First-principles data

crystal	symmetry	system	functional	remark	volume per atom [Å3/atom]	measured
InGaPSb	P3m1	-2.4% biaxial strain in the (0001) plane	PBEsol	-	25.9	-
Fe$_3$Sn	Pm-3m	-	PBEsol	-	13.2	Fe3Sn (P63/mmc): volume = 13.98 Å³/atom (diffraction)
WTiO$_4$	Cmmm	-2.4% uniaxial strain along [001]	PET-OMat-S (machine-learned potential)	doubtful: it relaxed to a cell whose proportions differ from the given one's by over 8%	11.5	-
Pb$_3$Sn$_2$S$_2$Se$_3$	R3m	-1.5% biaxial strain in the (001) plane	PBE	-	27.7	-
Mn$_2$NiZn	P4/mmm	+1% uniaxial strain along [100]	PET-OMat-S (machine-learned potential)	-	13.1	-
InSc$_2$AlN$_4$	P-4m2	-	LDA	-	13.2	-
TiMoGe$_2$	P-6m2	+1.6% biaxial strain in the (0001) plane	r²SCAN	-	16.1	-
Na5InS4	P21/m	+1.5% biaxial strain in the (010) plane	PET-MAD-S 1.6 (machine-learned potential)	-	23.6	-
MnFeCo3Pd3	P4mm	-	PET-OMat-S (machine-learned potential)	-	13.1	-
Cu$_7$AuIn$_4$	P2/m	-	MACE-MPA-0 (machine-learned potential)	-	15.8	-
WTi$_3$Se$_5$Te$_3$	P3m1	-	rVV10	-	24.3	-
In2Si2O7	C2/m	-	PBE	-	12.5	volume = 11.89 Å³/atom (300 K, diffraction)
Ir$_2$Ni$_6$GeSi$_7$	Pm	-	PBEsol	-	12.7	-
HgZn$_5$Se$_6$	Pm	-	PET-OMat-S (machine-learned potential)	-	24.7	-
cubic AlLaO$_3$	Pm-3m	-	LDA	-	10.5	volume = 11.08 Å³/atom (diffraction)
TaNbRu2	P4/mmm	+1.6% biaxial strain in the (001) plane	optB88-vdW	-	16.3	-
Sc$_2$AsPO$_8$	I-4m2	-0.75% biaxial strain in the (001) plane	PET-OMat-S (machine-learned potential)	-	11.3	-
rock-salt TiN	Fm-3m	-	r²SCAN+rVV10	-	9.4	volume = 9.51 Å³/atom (diffraction)
Hf$_3$Zr$_3$N$_4$O$_6$	Cm	-	PET-MAD-S 1.6 (machine-learned potential)	-	14.1	-
MgZnO2	P3m1	-	PET-MAD-S 1.6 (machine-learned potential)	-	11.8	-
LaRhAs	I4$_1$md	-	PBEsol	-	21.4	volume = 21.84 Å³/atom (diffraction)
Na2ScTa2O8	P4/mmm	-	PBE	-	15.3	-
lead zirconate	Amm2	-	PET-OMAD-S+D3(BJ) (machine-learned potential)	-	14.1	volume = 14.36 Å³/atom (diffraction)
W$_5$Ge$_3$	P6$_3$/mcm	-	PBEsol	-	15.1	-